Computed values

According to r²SCAN+rVV10, monoclinic Cd2 P1 Sb1 Sr1 (P2$_1$/m, #11) has a volume per atom of 26.8 Å3/atom.
According to r²SCAN+rVV10, orthorhombic Ag2 I4 Pd1 (Cmce, #64) has a volume per atom of 30.7 Å3/atom.
At the DFT-r2SCAN level, TiCuBe2 (R-3m) shows a volume per atom of 11.2 Å3/atom.
According to r²SCAN+rVV10, orthorhombic Ga1 Hf1 N3 Sr1 (Cmcm, #63) has a volume per atom of 14.1 Å3/atom.
According to r²SCAN+rVV10, Li2GaAlO4 (P21) has a volume per atom of 10.3 Å3/atom.
At the r²SCAN+U level, rhombohedral Cr1 Fe1 O3 (R$\bar{3}$, #148) shows a volume per atom of 9.9 Å3/atom.
According to DFT-r2SCAN, rhombohedral Mg2 Pb1 Xe1 (R$\bar{3}$m, #166) has a volume per atom of 44.7 Å3/atom.
According to r²SCAN+U, Ac2CoInO6 (R-3) has a volume per atom of 13.0 Å3/atom.
According to DFT-r2SCAN, rhombohedral Ge1 Mg2 Ni3 (R$\bar{3}$m, #166) has a volume per atom of 13.4 Å3/atom.
At the DFT-r2SCAN level, orthorhombic silver tricyanomethanide (Ima2, #46) shows a volume per atom of 16.0 Å3/atom.
According to DFT-r2SCAN, cubic Mg1 Zn1 (P2$_1$3, #198) has a volume per atom of 18.1 Å3/atom.
In experiments on BaCu2Se2 (I4/mmm), the volume is 21.52 Å³/atom (diffraction). At the DFT-r2SCAN level, BaCu2Se2 (I4/mmm) shows a volume per atom of 21.5 Å3/atom.
According to r²SCAN+rVV10, BiSbI2 (C2/m) has a volume per atom of 39.9 Å3/atom.
According to r²SCAN+rVV10, hexagonal Cs1 Ta1 Te3 (P6$_3$/mmc, #194) has a volume per atom of 35.6 Å3/atom.
According to r²SCAN+rVV10, monoclinic Ca1 Cl6 Hg2 (C2/m, #12) has a volume per atom of 27.4 Å3/atom.
At the DFT-r2SCAN level, rhombohedral B4 C1 Zr3 (R$\bar{3}$m, #166) shows a volume per atom of 11.0 Å3/atom.
According to DFT-r2SCAN, CsSbO2 (C2/c) has a volume per atom of 24.1 Å3/atom.
At the r²SCAN+D4 level, GeWO4 (Cc) shows a volume per atom of 12.9 Å3/atom.
In the lab, Li3TaO4 (C2/c) shows a volume of 9.43 Å³/atom (293 K, diffraction). At the r²SCAN+rVV10 level, monoclinic lithium orthotantalate (C2/m, #12) shows a volume per atom of 10.6 Å3/atom.
According to DFT-r2SCAN, tetragonal B1 C1 Ni1 Yb1 (P4/nmm, #129) has a volume per atom of 11.7 Å3/atom.
According to r²SCAN+rVV10, orthorhombic Br1 I1 O4 Ta2 (Amm2, #38) has a volume per atom of 18.1 Å3/atom.
At the r²SCAN+rVV10 level, hexagonal C1 Cl1 Sc2 (P6$_3$/mmc, #194) shows a volume per atom of 15.6 Å3/atom.
At the DFT-PBEsol level, hexagonal Al1 B4 Sc1 (P6/mmm, #191) shows a volume per atom of 9.1 Å3/atom.
In experiments on SnS (Pnma), the volume is 24.19 Å³/atom (diffraction). According to DFT-r2SCAN, rhombohedral tin monosulfide (R3, #146) has a volume per atom of 28.1 Å3/atom.
At the r²SCAN+U level, triclinic Co2 Fe1 Li1 O6 (P1, #1) shows a volume per atom of 9.1 Å3/atom.
According to DFT-r2SCAN, cubic Lu1 Pt1 (Pm$\bar{3}$m, #221) has a volume per atom of 19.7 Å3/atom.
According to rev-vdW-DF2, monoclinic Ba5 F6 Sb2 Te5 (Pm, #6) has a volume per atom of 28.0 Å3/atom.
According to DFT-HSE06, NaScTi2O6 (Pmc21) has a volume per atom of 10.3 Å3/atom.
According to DFT-PBE, hexagonal Ca1 Ga1 Tl1 (P$\bar{6}$m2, #187) has a volume per atom of 25.6 Å3/atom.
At the DFT-r2SCAN level, tetragonal B1 Na1 O6 Si2 (P4$_3$2$_1$2, #96) shows a volume per atom of 11.9 Å3/atom.
As measured, TiS2 (P-3m1) has a volume of 19.14 Å³/atom (diffraction). According to DFT-r2SCAN, trigonal titanium disulfide (P$\bar{3}$m1, #164) has a volume per atom of 20.2 Å3/atom.
At the DFT-r2SCAN level, rhombohedral As1 Cl1 Sr2 (R$\bar{3}$m, #166) shows a volume per atom of 31.3 Å3/atom.